Ti2O in P42/mnm / HSE06 / average DOS within approximately ±0.2 eV of the Fermi level: 0.424 states/eV per atom
MgZr3As in Pm-3m / SCAN / volume: 25.2 Å³ per atom
Fe4Al in I4/m / WC / average DOS within approximately ±0.2 eV of the Fermi level: 0.959 states/eV per atom / spin polarisation of the electronic states near the Fermi level: -10.28 % / highest spin moment of any atom: 2.072 μ_B
monoclinic CFe₂Ge₂LaY in Cm, monoclinic / r2SCAN / smallest first-neighbour distance of lanthanum: 2.725 Å / largest La–ligand distance in the first coordination shell: 2.725 Å
tetragonal CoMnPd₂ in I4/mmm, tetragonal / PBEsol / unit cell dimension a: 3.799 Å / lattice parameter c: 7.388 Å / density ρ: 10.18 g/cc / mean nearest-neighbour distance: 2.649 Å
tetragonal FeLu₄Zn₃ in P4/mmm, tetragonal / HSE06 / calculated band gap: 0.00 eV
rhombohedral Co₃MnY₂ in R-3m, rhombohedral / MS2 / magnetization M: 0.91 Bohr magnetons per atom
orthorhombic Fe₃Ir₃Pd in Cmcm, orthorhombic, pressurized to 3 GPa / TM / magnetization M: 0.00 Bohr magnetons per atom
SbB2N3 in P63/m / HSE06 (remark: doubtful: it includes the strain energy of another functional's geometry) / E_f: -0.05 eV/atom
tetragonal Al₅SiTe₄ in I4/m, tetragonal, in the unit cell of Sc₅SiTe₄ / vdW-DF3-opt1 / calculated band gap: 0.00 eV
wolframite-type MgWO4 in P2/c, +1% biaxial strain in the (001) plane / SevenNet-0 (machine-learned potential) / energy difference ΔE with respect to the unstrained lattice: 1.432 meV/atom / mean in-plane stress (negative in compression): 1.975 GPa
Li3PSe4 in Pmn21 / HSE06 (remark: doubtful) / electron effective mass: 0.65 m₀
tetragonal InNi₄Si₃Y₂ in P-4m2, tetragonal / r2SCAN / reflectivity at 589 nm: 46.52 % / 589 nm refractive index: 2.531 / extinction coefficient at 589 nm: 2.542 / 193 nm refractive index: 1.860 / extinction coefficient at 193 nm: 2.185
tetragonal Ba₂PbRuS₆ in P4/mmm, tetragonal, pressurized to 1 GPa / r2SCAN / unit cell dimension a: 4.986 Å / lattice parameter c: 9.997 Å / density ρ: 5.181 g/cc / mean nearest-neighbour distance: 2.621 Å / smallest first-neighbour distance of ruthenium: 2.293 Å / largest Ru–ligand distance in the first coordination shell: 2.493 Å
trigonal ordered Ga₀.₅Sc₀.₅N in P-3m1, trigonal / HSE06 (remark: doubtful: it includes the strain energy of another functional's geometry) / E_f: -1.10 eV/atom
orthorhombic Pd₃Pt₃V₂ in Fmmm, orthorhombic / PBEsol / average DOS within approximately ±0.2 eV of the Fermi level: 1.105 states/eV per atom / spin polarisation of the electronic states near the Fermi level: 81.66 % / VRH shear modulus G: 110.4 GPa / E_VRH: 287.7 GPa / highest spin moment of any atom: 1.326 μ_B / VRH Poisson's ratio: 0.303
Li3VO4 in C2/m / GW (G0W0 from r2SCAN) / calculated min. direct gap: 2.442 eV [measured: Li3VO4 (Pmn21): optical gap = 3.87 eV (single crystal, UV-visible transmission edge)]
Ca3Cu2O4Cl2 in I4/mmm, +2% biaxial strain in the (100) plane, other dimensions held / LDA / average DOS within approximately ±0.4 eV of the Fermi level: 0.153 states/eV per atom
Cr3Al2C2 in Cmmm / r2SCAN (remark: not the ground state) / average DOS within approximately ±0.2 eV of the Fermi level: 0.508 states/eV per atom / spin polarisation of the electronic states near the Fermi level: 4.38 % / highest spin moment of any atom: 2.640 μ_B
tetragonal Ag₆AlLi in P4/mmm, tetragonal / SevenNet-l3i5 (machine-learned potential) / bulk elastic modulus: 82 GPa
tetragonal Au₃Ga₄Sr₂Zn in P-4m2, tetragonal / PET-OMat-S (machine-learned potential) / VRH shear modulus G: 9.84 GPa / E_VRH: 27.95 GPa / single-crystal elastic constant C11: 85.64 GPa / single-crystal elastic constant C12: 32.52 GPa / single-crystal elastic constant C13: 52.80 GPa / single-crystal elastic constant C33: 82.10 GPa
monoclinic C₁₀H₄Cl₂N₄Se₄ in P2₁/c, monoclinic / PET-OMat-S+D3(BJ) (machine-learned potential) (remark: doubtful: it relaxed to a cell whose proportions differ from the given one's by over 8%) / bulk elastic modulus: 14 GPa
rhombohedral Al₃Mg₂Rh in R-3m, rhombohedral, pressurized to 5 GPa / PBEsol / average DOS within approximately ±0.2 eV of the Fermi level: 0.319 states/eV per atom
rhombohedral CoGeRhTi in R3m, rhombohedral, (0001) in-plane biaxial strain of +0.8% / r2SCAN / highest spin moment of any atom: 1.576 μ_B